DFT results

Crystal & Symmetry & Theory & Remark & Result & experiment \\
\hline
calcite-type CdCO3 & - & vdW-DF3-opt2 & - & ΔE_f -1.47 eV per atom & formation enthalpy = -750.6 kJ/mol, or -1.556 eV/atom \\
BaDy2CuO5 & Pnma & r2SCAN+U & - & lattice parameter a 12.157 Å; lattice parameter b 5.659 Å; length of lattice vector c 7.138 Å & a = 12.206, b = 5.673, c = 7.136 Å (diffraction, on the paper's own axes) \\
Fe2GeO4 & Fd-3m & HSE06+D3 & D3 may have made this false & ΔE_f -1.71 eV per atom & - \\
KV2O4(IO3)3 & Ima2 & LDA & - & lattice parameter a 13.653 Å; lattice parameter b 9.914 Å; length of lattice vector c 7.644 Å & a = 14.136, b = 10.201, c = 8.064 Å (293 K, diffraction, on the paper's own axes) \\
PbVO2(SeO3)F & Pbca & BEEF-vdW & - & calculated energy band gap 2.87 eV & PbVO2(SeO3)F (orthorhombic): band gap = 2.69 eV \\
chalcopyrite CuFeS2 & - & r2SCAN & - & atomic volume 18.0 Å^3/atom & volume = 18.22 Å³/atom (diffraction) \\
rutile FeF2 & - & revPBE & - & atomic volume 13.0 Å^3/atom & volume = 12.16 Å³/atom (diffraction) \\
rock salt VN & Fm-3m & r2SCAN-L & - & spin moment per V atom 0.91 μ_B & - \\